## europium iron osmium phosphide (EuFeOsP2) in I-4m2, tetragonal
DFT-r2SCAN results
cell volume per atom: 17.2 Å3/atom

## zinc-blende GeSi in F-43m
DFT-r2SCAN results
cell volume per atom: 21.3 Å3/atom

## rubidium lithium neptunium bromide (RbLiNpBr5) in C2/c, monoclinic
r2SCAN+U results
cell volume per atom: 37.3 Å3/atom

## bismuth indium sulfide (Bi2In4S9) in P-3c1, trigonal
DFT-r2SCAN results
cell volume per atom: 24.1 Å3/atom
lab value: Bi2In4S9 (P21/m): volume = 23.40 Å³/atom (diffraction)

## francium gadolinium mercury sulfide (FrGdHgS3) in Cmcm, orthorhombic
r2SCAN+rVV10 results
cell volume per atom: 29.1 Å3/atom

## BaSrPtGe in R3m
r2SCAN+rVV10 results
cell volume per atom: 35.6 Å3/atom

## NaSnICl2 in P2_1/m, monoclinic
r2SCAN+rVV10 results
cell volume per atom: 31.1 Å3/atom

## rubidium plutonium niobium oxide (Rb3PuNb2O8) in P-3m1, trigonal
r2SCAN+U results
cell volume per atom: 19.3 Å3/atom

## La6As3Te2Se in C2/m, monoclinic
r2SCAN+rVV10 results
cell volume per atom: 30.6 Å3/atom

## caesium tetrafluoroborate in Pnma, orthorhombic
DFT-r2SCAN results
cell volume per atom: 17.7 Å3/atom
lab value: volume = 18.12 Å³/atom (diffraction)

## palladium nickel silicide (Pd2NiSi) in Cmcm, orthorhombic
DFT-r2SCAN results
cell volume per atom: 13.1 Å3/atom

## V6BP2 in P-62m
DFT-r2SCAN results
cell volume per atom: 11.8 Å3/atom

## La-Sc-In compound LaScIn in P4/nmm, tetragonal
DFT-r2SCAN results
cell volume per atom: 30.1 Å3/atom

## rubidium lead chromium bromide (Rb3PbCr2Br9) in Cm, monoclinic
r2SCAN+U+rVV10 results
cell volume per atom: 32.5 Å3/atom

## MnOF in R-3m
r2SCAN+U results
cell volume per atom: 10.2 Å3/atom

## Pd-Cu-Al compound Pd9CuAl2 in P4/mmm, tetragonal
DFT-r2SCAN results
cell volume per atom: 14.4 Å3/atom